Simulation summary

monoclinic Cd2ZnSTe2 (Cm), (010) surface plane, 4.4 Å thick film by DFT-LDA => ionization potential 5.83 eV
zinc-blende CdTe (F-43m), (110) surface plane, 13.8 Å thick film by PBEsol+D3 => ionization potential 5.32 eV [observed: ionisation energy = 5.8 eV ((110) face)]
3C-SiC, (110) surface plane, H-terminated 9.2 Å slab by r2SCAN+D3(BJ) => ionization potential 5.32 eV
TiO2-II (Pbcn), (100) surface, 9.1 Å film by r²SCAN => ionization potential 8.18 eV [observed: TiO2 (anatase, I41/amd): ionisation energy = 7.3 eV (valence band maximum relative to vacuum)]
monoclinic CrCl3, isolated sheet, number of layers: 1 by DFT-LDA => ionization potential 6.48 eV
monoclinic ordered WS0.5Se1.5 (P2/m), isolated sheet, N = 2 layers by PBE+D3(BJ) => ionization potential 5.23 eV
3R-MoSe2 (R3m), sheet, 2 layers by MS2 (remark: doubtful) => ionization potential 5.31 eV
rhombohedral BiSbSeTe2 (R3m), isolated sheet, N = 2 layers by revPBE+D3(BJ) (remark: doubtful) => ionization potential 4.90 eV
monoclinic ordered Sn0.5Ge0.5Se2 (C2/m), isolated sheet, number of layers: 1 by rVV10 => ionization potential 5.80 eV
MnSb2F12, Sn_{Sb} defect in a sheet, with 16.7% tin by GGA-PBEsol (remark: doubtful) => ionization potential 8.35 eV
GeTe, isolated sheet by GGA-PBEsol => ionization potential 4.08 eV
rhombohedral RbLaS2 (R-3m), (11-20) surface plane, 8.5 Å thick film by optB88-vdW => ionization potential 4.41 eV
tetragonal HfSnO4 (I4_1md), (110) surface plane, 7.2 Å thick film by HSE06@PBE => ionization potential 8.96 eV
monoclinic ordered Sn0.5Ge0.5O2 (P2_1/c), (001) surface plane, 7.4 Å thick film by RPBE => ionization potential 7.08 eV
trigonal Al3PAs2 (P3m1), (11-20) surface plane, 9.9 Å thick film by PBE+D3 => ionization potential 5.43 eV
Sb4Se3Te3 (Pm), sheet, 2 layers by DFT-LDA => ionization potential 4.90 eV
1T-HfS2 (P-3m1), sheet, 2 layers by GGA-PBE => ionization potential 6.55 eV
orthorhombic Li5AlO4 (Pmmn), (010) surface plane, 9.6 Å thick film by r²SCAN => ionization potential 5.05 eV
hexagonal diamond Si, (10-10) surface plane, H-terminated 13.3 Å slab by PBE0@PBE (remark: doubtful: differences from other cells or methods may come from unequal k-meshes, smearings or other settings) => ionization potential 5.21 eV
rhombohedral ordered Mg0.75Zn0.25O (R-3m), (11-20) surface plane, 7.6 Å thick film by GGA-PBE => ionization potential 4.67 eV
α-NaFeO2-type SrHfN2, (11-20) surface plane, 9.9 Å thick film by HSE06@PBE => ionization potential 3.29 eV
hexagonal Ca3S2Se (P-6m2), (11-20) surface plane, 8.0 Å thick film by DFT-LDA => ionization potential 4.86 eV
HfSe2, sheet by GGA-PBE => ionization potential 5.58 eV
GeSb2Te4, sheet by GGA-PBEsol (remark: doubtful) => ionization potential 4.51 eV